Calculated properties

[B1WC] Al4P3Sb (Amm2), +2% uniaxial strain along [100], other dimensions held: calculated smallest direct gap = 1.386 eV
[LDA (VWN)] YAuOSe (Cmme): calculated smallest direct gap = 0.559 eV
[HSE06 hybrid DFT] Mg2ZnC3N6 (C2/m): calculated smallest direct gap = 4.645 eV
[HSE06 hybrid DFT] gallium antimonate (F4̄3m, No. 216): calculated smallest direct gap = 3.949 eV
[DFT (PBEsol)] BeCd3STe3 (R3m): calculated smallest direct gap = 0.348 eV
[HSE06 hybrid DFT] InGaAl₂Sb₄ (P4̄m2, No. 115), at p = 3 GPa: calculated smallest direct gap = 1.402 eV
[HSE06+D3(BJ)] C₂H₃AgClN (P2₁/m, No. 11): calculated smallest direct gap = 4.517 eV
[HSE06 hybrid DFT] LiHf₂N₃ (P3̄m1, No. 164): calculated smallest direct gap = 3.781 eV
[DFT (PBEsol)] BiAg₂GaS₄ (I4̄, No. 82): calculated smallest direct gap = 1.628 eV
[TASK] LiZrRuSb (F4̄3m, No. 216): calculated smallest direct gap = 2.429 eV
[HISS] InGa₃P₃As (P3m1, No. 156): calculated smallest direct gap = 1.850 eV
[HISS] InAl₃As₄ (Pmm2, No. 25), constrained to the InAl₃P₄ lattice: calculated smallest direct gap = 2.109 eV
[DD-r²SCANH] RbLiNa₂SeS (Imm2, No. 44): calculated smallest direct gap = 3.901 eV
[SOGGA11-X] cotunnite-type ZrO2 (Pnma): calculated smallest direct gap = 6.610 eV [experiment: ZrO2 (monoclinic, P21/c): smallest direct gap = 5.3 eV (electron energy loss spectroscopy)]
[r2SCAN meta-GGA] LiHfIrGe (F4̄3m, No. 216), +1.5% [001]/[110] shear strain: calculated smallest direct gap = 1.716 eV
[DFT-LDA] Ag2GaAlS4 (I-4): calculated smallest direct gap = 1.305 eV
[MGGAC] AsSeCl (R3m, No. 160): calculated smallest direct gap = 1.766 eV
[WC] KBiSe2 (R3m), at 6 GPa: calculated smallest direct gap = 1.368 eV [experiment: KBiSe2 (alloy, Fm-3m) at ambient pressure: band gap = 0.84 eV (diffuse reflectance)]
[DFT (PBEsol)] SnHfO₃ (P2₁/m, No. 11), constrained to the PbHfO₃ lattice: calculated smallest direct gap = 2.236 eV
[HSE06 hybrid DFT] zinc-blende ZnS (F-43m), -3% biaxial strain in the (111) plane: calculated smallest direct gap = 3.411 eV [experiment: unstrained ZnS (sphalerite, F-43m): band gap = 3.6 eV (at Γ)]
[HSE06 hybrid DFT] InGa₂AlAs₄ (P3m1, No. 156): calculated smallest direct gap = 1.066 eV
[HISS+SOC] ZrPtSSe₃ (P3m1, No. 156): calculated smallest direct gap = 1.532 eV
[WC] CdZn₃O₄ (P4̄m2, No. 115), +0.5% strain applied along the [001] axis: calculated smallest direct gap = 0.190 eV [experiment: CdZn3O4 (alloy, P63mc): band gap = 2.46 eV (film, near-band-edge luminescence)]
[mBEEF] HgSc2Se4 (P-42m): calculated smallest direct gap = 1.580 eV